Compound	Symmetry	System	Theory	Remark	Magnetization M [μB/atom]	lab value
cubic BaSrNiVO6	F-43m, no. 216	-	GGA-PBEsol	-	0.09	-
monoclinic FePt2Pd6	C2/m, no. 12	+1.5% shear strain between [001] and [010]	vdW-DF2	-	0.54	-
Ni3Sn-type Mn3Sn	-	at 2 GPa	GGA-PBEsol	-	1.23	-
cubic Hf2CrMn	Fm-3m, no. 225	-1% uniaxial strain along [111]	r²SCAN	-	0.70	-
rhombohedral NiAg2Mn2O6	R3, no. 146	at 6 GPa	AM05	-	0.18	-
HgMn3Se3Te	P3m1	spins ferromagnetic	HISS	-	1.88	-
tetragonal YSc4Mn5	P4/mmm, no. 123	-	GGA-PBEsol	-	1.12	-
IrCo3CuAl3	P4mm	-	BLYP	-	0.44	-
tetragonal CoPt3	I4/mmm, no. 139	-	r²SCAN	-	0.77	Co0.25Pt0.75 (Pm-3m): saturation moment per atom = 0.7 μB
monoclinic RuFeP2	P2_1/m, no. 11	-	r²SCAN	-	0.11	-
orthorhombic Ir2Co3PtAl2	Pmmm, no. 47	-	r²SCAN	-	0.82	-
monoclinic La2Ni2O5	C2/c, no. 15	-	r²SCAN	-	0.22	-
tetragonal MnFe2Ni	P4/mmm, no. 123	-0.8% biaxial strain in the (001) plane	GGA-PBEsol	doubtful	0.68	-
PbNi2Cl6	P-31m	-	PBEsol+SOC	-	0.44	-
FeSiO3	Pmma	-	r²SCAN	-	0.80	-
tetragonal Sr2FePbO6	I4/m, no. 87	-	r²SCAN	not the ground state	0.40	-
Ba3CaRh2O8	P-3m1	-	r²SCAN	-	0.14	-
CoAg3Cu4	P2/m	-	LDA	-	0.18	-
rhombohedral TiV3Te8	R-3m, no. 166	spins parallel	HSE06+D3(BJ)	-	0.34	-
NbTaCo3Ir	R3m	-	LDA	-	0.00	-
trigonal Ni3RhPt2	P3m1, no. 156	-	GGA-PBEsol	-	0.53	-
tetragonal WCr2PtC	P4/mmm, no. 123	-0.5% biaxial strain in the (001) plane	GGA-PBEsol	-	0.00	-
tetragonal Ti2Fe2Ir2SnAl	P-4m2, no. 115	-3% uniaxial strain along [110]	HISS	-	0.13	-
tetragonal FeIr6Cu	P4/mmm, no. 123	-2.4% uniaxial strain along [110]	LDA	-	0.00	-
rhombohedral BiFeO3	R3c, no. 161	-	r²SCAN	not the ground state	0.96	BiFeO3 (perovskite): saturation moment per atom = 0.01 μB (in a saturating field, 5 K, weak ferromagnetism of canted antiferromagnet, epitaxial film, SQUID magnetometry)
trigonal BaMn2F6	P-31m, no. 162	on the lattice of SrMn2F6	mBJ	-	1.11	-
tetragonal V5MnFe4	P4/mmm, no. 123	-	AM05	-	0.33	-
trigonal V3FeAl2C2	P3m1, no. 156	-1% biaxial strain in the (0001) plane	GGA-PBEsol	-	0.21	-
MnSn6	Cmcm	-	vdW-DF-cx	-	0.47	-
Ag4CoAl5	P4/mmm	-	r²SCAN	-	0.09	-
OsCl4	Cmmm	+2% biaxial strain in the (001) plane	PBEsol+SOC	-	0.00	-
CuFeCoSnGe	Pmma	spins up-up-down-down	LDA	-	0.00	-